compound & space group & system & method & remark & result & lab value \\
\hline
TiSi (titanium monosilicide) & Pnma & Si vacancy & r2SCAN + dilute-defect thermodynamics & not checked against measurements & E_f,eff (low T, stoichiometric composition) 2.30 eV & - \\
beta-Si3N4 & P63/m & Al on Si's site next to C on N's site, charge +1, spin 1/2, on the N site with 3 Si at a mean 1.73 Å, about C1 symmetry, nucleus: N with 2 Si at 1.71 Å and 1 Al at 1.79 Å, 3.07 Å from the atom with the most spin & PBEsol on HSE06 geometries & - & ¹⁴N Fermi contact hyperfine constant 8.62 MHz; ¹⁴N anisotropic hyperfine constant b (A∥ = a + 2b) 3.61 MHz; ¹⁴N quadrupole coupling constant e²qQ/h -1.40 MHz; Voronoi atomic spin population ρ 0.072 electrons & - \\
interstitial C at the Σ5 (310)[001] symmetric tilt grain boundary in L12 Al3Sc & - & one solute atom per 1.06 nm² & r2SCAN meta-GGA & not checked against measurements & free-surface minus interface segregation energy per solute atom (Rice-Wang, negative = embrittling), with the most stable site on either fracture surface -0.01 eV; change in ideal work of separation per area, solute in its most stable free-surface site on either side 0.00 J m-2; free-surface segregation energy ΔE_seg^FS in Al3Sc, relative to the solute on an interstitial bulk site, for the most stable site on either fracture surface (negative = segregation favored) -0.88 eV & - \\
BaAl2Ge2 & Pnma & c > a > b & r2SCAN meta-GGA & - & unit cell dimension a 10.264 Å; cell length b 4.275 Å; unit-cell parameter c 10.991 Å & a = 10.21, b = 4.276, c = 10.987 Å (diffraction, on the paper's own axes) \\